DFT results

compound; space group; case; experiment; functional; remark; calculated smallest direct gap [eV]
ordered Mg0.5Zn0.5Se; P3m1; -; -; DFT-LDA; -; 1.312
Rb3NbTe4; I-42m; -; -; HSE06@PBE; -; 2.448
AgVS3; R3c; on the lattice of AgNbS3; -; GGA-PBEsol; doubtful: the gap is so narrow that the bands may be crossed or inverted; 0.357
Rb2PdC2; P-3m1; -; smallest direct gap = 2.77 eV (powder, diffuse reflectance); GW (G0W0@PBE); -; 2.122
wurtzite MgTe; P63mc; -; band gap = 3.49 eV (β, wurtzite, direct); HSE; -; 3.279
quartz-type aluminium arsenate; -; +3% biaxial strain parallel to (0001); -; PBE0@PBE; -; 6.762
ZnO (zinc(II) oxide); F-43m; +1.5% biaxial strain parallel to (111); unstrained ZnO (zinc blende, F-43m): band gap = 3.27 eV; GGA-PBEsol; -; 0.518
P (phosphorus); -; free-standing 2D crystal; -; MS2; -; 1.447
ordered LiCl0.75Br0.25; C2/m; -; -; PBE0@PBE; -; 7.648
CaHgAsI; Pmm2; -; -; HSE06@PBE; -; 2.132
LiCuBr2; P-4m2; -1.5% biaxial strain parallel to (001); -; B3PW91; -; 3.092
BNO4; P2_1; under an applied pressure of 15 GPa; -; GLLB-SC; -; 9.203
zinc blende boron arsenide; -; +1% biaxial strain parallel to (001); unstrained BAs (F-43m): smallest direct gap = 4.12 eV (298 K, ellipsometry); GGA-PBE; -; 3.074
ordered Sc0.875In0.125N; R-3m; -; -; GGA-PBEsol; -; 1.062
Ge3Si3N8; Pm; -; -; DFT-LDA; -; 3.321
GeSb2Te4 (GST124); -; free-standing 2D crystal; -; WC; -; 0.515
Ga7As3PSb3; P1; -; -; HSE06+D3(BJ); -; 0.852
defect chalcopyrite mercury thiogallate; -; -; smallest direct gap = 2.85 eV (single crystal, 300 K, approximate, onset of direct transitions, Schottky barrier photosensitivity spectrum); r²SCAN; -; 2.053
Ge3SeTe2; C2/m; at 2 GPa; -; GGA-PBEsol; doubtful: the gap is so narrow that the bands may be crossed or inverted; 0.061
vacancy-ordered double perovskite cesium hexaiodostannate; -; uniaxial strain ∥ [111]: +1%; -; GGA-PBE; -; 0.278
Sc2InGaAl2N6; C2; under an applied pressure of 4 GPa; -; vdW-DF; -; 2.186
Sn2Pt2S7Se; P3m1; -2.25% biaxial strain in the (0001) plane; -; GGA-PBEsol; -; 1.267
SnGe2Te3; P3m1; -; -; HSE; -; 0.608
GaAl3O6; R3; +0.8% biaxial strain in the (0001) plane; GaAl3O6 (alloy, R-3c): band gap = 7.88 eV (film, XPS energy-loss onset); HSE06@PBE; -; 6.132